Computed values

compound & symmetry & system & observed & theory & remark & highest zone-center phonon [cm⁻¹] \\
\hline
Nb6C2ON3 & Cm & -1.2% biaxial strain in the (001) plane & - & PBEsol & without LO-TO splitting & 744 \\
cadmium mercury zinc sulfide (CdHg$_{3}$ZnS$_{5}$) & R3m, rhombohedral & - & - & PET-OMat-S (machine-learned potential) & without LO-TO splitting & 301 \\
B2 CoFe & Pm-3m & - & - & LDA & without LO-TO splitting & 251 \\
In$_{2}$Ga$_{3}$N$_{3}$Bi$_{2}$ & R3m, rhombohedral & - & - & r2SCAN & without LO-TO splitting & 695 \\
intermetallic Sc$_{3}$Sn & P6$_{3}$/mmc, hexagonal & - & - & HSE06 & without LO-TO splitting & 260 \\
intermetallic TiPdAuIn & F$\bar{4}$3m, cubic & - & - & PBEsol & without LO-TO splitting & 172 \\
AgAlGeS$_{4}$ & I$\bar{4}$, tetragonal & - & - & PET-OMAD-S (machine-learned potential) & without LO-TO splitting & 428 \\
intermetallic Ta$_{3}$Cd & Cmmm, orthorhombic & - & - & PET-OMAD-S (machine-learned potential) & without LO-TO splitting & 168 \\
In$_{6}$As$_{5}$N & P31m, trigonal & -1% biaxial strain in the (10-10) plane & - & r2SCAN & without LO-TO splitting & 493 \\
gold indium gallium oxide (Au$_{2}$InGaO$_{4}$) & P$\bar{6}$m2, hexagonal & - & - & PET-MAD-S 1.6 (machine-learned potential) & without LO-TO splitting & 677 \\
intermetallic Sc$_{2}$Pd$_{3}$Pt & R$\bar{3}$m, rhombohedral & - & - & HSE06 & without LO-TO splitting & 310 \\
intermetallic CaZrIr$_{2}$Al & I$\bar{4}$m2, tetragonal & - & - & HSE12s & without LO-TO splitting & 320 \\
MgAg$_{2}$GeO$_{4}$ & I$\bar{4}$, tetragonal & - & - & MACE-MPA-0 (machine-learned potential) & without LO-TO splitting & 696 \\
intermetallic TiCo$_{2}$In & Fm$\bar{3}$m, cubic & - & - & LDA & without LO-TO splitting & 239 \\
cesium sodium indium hydride (Cs$_{2}$NaInH$_{6}$) & Fm$\bar{3}$m, cubic & at 1.5 GPa & - & PBEsol & without LO-TO splitting & 1376 \\
intermetallic CuPd$_{2}$In & Fm$\bar{3}$m, cubic & - & - & optB88-vdW & without LO-TO splitting & 183 \\
MnWB4 & Immm & - & - & HSE06 & doubtful; without LO-TO splitting & 887 \\
GaAl$_{4}$As$_{2}$N$_{3}$ & C2, monoclinic & - & - & PET-OMAD-S (machine-learned potential) & without LO-TO splitting & 630 \\
Ra$_{2}$AsI & R$\bar{3}$m, rhombohedral & - & - & PBEsol & without LO-TO splitting & 127 \\
Ga5N2PAs2 & R3m & - & - & PET-OMat-S (machine-learned potential) & without LO-TO splitting & 574 \\
Sc6O & P-31m & - & - & SevenNet-l3i5 (machine-learned potential) & without LO-TO splitting & 443 \\
magnesium yttrium copper silicide (MgYCu$_{2}$Si$_{2}$) & P$\bar{3}$m1, trigonal & - & - & PBEsol & without LO-TO splitting & 335 \\
RbKCsTiOF5 & Imm2 & - & - & PBEsol & without LO-TO splitting & 841 \\
calcium oxide & P6$_{3}$/mmc, hexagonal & +1.5% biaxial strain in the (0001) plane, other dimensions held & unstrained CaO (Fm-3m): highest zone-centre phonon 295 cm⁻¹ (infrared dielectric response) & PBEsol & without LO-TO splitting & 508 \\